Simulation summary

| compound | space group | system | theory | remark | result | expt. |
|---|---|---|---|---|---|---|
| Co3CdN | Pm-3m | - | PET-OMat-S (machine-learned potential) | - | volume per atom 11.4 Å^3/atom | volume 11.34 Å³/atom (diffraction) |
| PtSnS2Te2 | P2/m, #10 | -1.5% (001) biaxial strain | optB86b-vdW | - | DOS near EF (about ±0.2 eV) 0.260 states/eV per atom | - |
| RuTiSr2O6 | P4/mmm, #123 | - | rVV10 | - | volume per atom 12.4 Å^3/atom | - |
| GeZnO2 | P4/nmm, #129 | - | DFT-LDA | - | DOS near EF (about ±0.2 eV) 0.149 states/eV per atom | - |
| Cu2Ni2Co | I4/mmm, #139 | - | GGA-PBEsol | - | net magnetic moment μ 0.52 μ_B/atom | - |
| InSc4N5 | R-3m, #166 | -1.5% (0001) biaxial strain | GGA-PBEsol | - | (0001) out-of-plane strain 0.754 % | - |
| Co2Zr | Fd-3m, #227 | +1.5% biaxial strain in (001), no Poisson relaxation | DFT-LDA | - | DOS near EF (about ±0.2 eV) 1.297 states/eV per atom | - |
| WCu2S2Se2 | - | two-dimensional (2D) nanosheet | GGA-PBE | doubtful | electron affinity 4.14 eV | - |
| PdCoHfSi2 | I-4m2, #119 | - | MACE-MPA-0 (machine-learned potential) | - | lowest q = 0 optical phonon frequency ν_opt (minus sign if imaginary) 88.11 cm^-1 | - |
| CoSbO4 | I-4m2, #119 | -0.8% (100) biaxial strain | GGA-PBEsol | - | calculated band gap 0.00 eV | - |
| MoTiTe4 | P2_1/m, #11 | +3% (001) biaxial strain | DFT-LDA | - | DOS near EF (about ±0.4 eV) 0.486 states/eV per atom; E(ε) − E(0) 18.98 meV atom⁻¹; average of the two in-plane principal stresses (tension taken as positive) 3.904 GPa | - |
| CdCl2 | - | sheet | GGA-PBEsol | - | valence band maximum below the vacuum level 7.93 eV | - |
| AuScSe2 | P3m1 | +2.4% biaxial strain in the (11-20) plane | GGA-PBE | doubtful: it relaxed to a cell whose proportions differ from the given one's by over 8% | lowest q = 0 optical phonon frequency ν_opt (minus sign if imaginary) 56.02 cm^-1 | - |
| SnHfS3Se | P3m1, #156 | +2.4% strain applied along the [1-100] axis | rev-vdW-DF2 | - | average lateral strain -0.549 % | - |
| Co3Ta | R-3m, #166 | +3% strain applied along the [0001] axis | GGA-PBEsol | - | DOS near EF (about ±0.4 eV) 1.179 states/eV per atom; E(ε) − E(0) 14.18 meV atom⁻¹; tension-positive uniaxial stress 13.05 GPa | - |
| Al3TiN4 | P-43m, #215 | - | DFT-LDA | - | volume per atom 10.6 Å^3/atom | - |